We ran BEEF-vdW on Li2CdIn (F-43m) (on the lattice of Li2IrIn) and found that its calculated band gap is 0.00 eV.

When Ti4NbCu3 (P4/mmm) is calculated with HSE06, the calculated band gap is 0.00 eV.

We ran PBEsol on wurtzite GaN (P63mc) and found that its calculated band gap is 1.87 eV. When it is measured, the band gap is 3.5 eV (wurtzite, 300 K).

When tetragonal AgCsCl2 is calculated with PBEsol0, the calculated band gap is 4.19 eV. In experiments on AgCsCl2 (Cmcm), the optical gap is 4.38 eV (powder, indirect, microcrystals grown with NaCl additive (Na/Ag = 0.5), Tauc plot).

We ran HSE06 on Ag2O3 (Fdd2) (+3% axial strain along [001] at fixed cross-section) and found that its calculated band gap is 1.96 eV.

When Au2Nb3 (I4/mmm) (under biaxial strain of +1.2% in the (001) plane) is calculated with r2SCAN+rVV10, the calculated band gap is 0.00 eV.

When Al2In2CaBaTe8 (P422) (under biaxial strain of -1% in the (001) plane) is calculated with HSE06, the calculated band gap is 1.40 eV.

When Ca3SiO (Imma) (under biaxial strain of +2% in the (001) plane) is calculated with optPBE-vdW, the calculated band gap is 0.16 eV. When unstrained Ca3SiO (Imma) is measured, the band gap is 0.87 eV (powder, diffuse reflectance).

When Mg3Zn2S5 (R3m) (on the lattice of Cd3Zn2S5) is calculated with r2SCAN+D3(BJ)-ATM, the calculated band gap is 2.75 eV.

We ran HISS on AuGaSSe (I212121) (on the lattice of AgGaSSe) and found that its calculated band gap is 1.17 eV.

When Ga4CuAu (P4/mmm) is calculated with vdW-DF-cx, the calculated band gap is 0.00 eV.

We ran TASK on Rb2Cd2F4BrCl (I4mm) (at 1 GPa) and found that its calculated band gap is 5.44 eV.